- hexagonal ZnTe (#181), ε_biax = -1% in the (10-10) plane: GW (G0W0@HSE06) calculated smallest direct gap 1.520 eV [experiment: unstrained ZnTe (F-43m): band gap = 2.39 eV (2 K)]
- wurtz-kesterite Ag2ZnSiS4, uniaxial strain ε = +1% along [001]: DFT-HSE06 calculated smallest direct gap 3.066 eV, harmonic mean of the directional hole effective masses 0.876 m0, energy relative to the unstrained structure 0.325 meV/atom, σ_uniaxial (tensile > 0) 0.557 GPa [experiment: unstrained Ag2ZnSiS4 (monoclinic, Pc): band gap = 3.28 eV (direct)]
- rhombohedral LaCrS3 (#148): DFT-r2SCAN calculated smallest direct gap 0.770 eV
- RbGaBiH (P3m1): HSEsol calculated smallest direct gap 0.393 eV, harmonic mean of the directional hole effective masses 0.053 m0
- monoclinic WTeO6 (#10): DFT-PBEsol calculated smallest direct gap 1.001 eV
- rhombohedral Pb3HgSTe3 (#160): DFT-HSE06 calculated smallest direct gap 0.991 eV
- rhombohedral InGaMgO4 (#160), ε_biax = -0.8% in the (0001) plane: revTPSS calculated smallest direct gap 2.240 eV
- monoclinic CoI3 (#12), uniaxial strain ε = -0.8% along [010]: r2SCAN+rVV10 calculated smallest direct gap 0.946 eV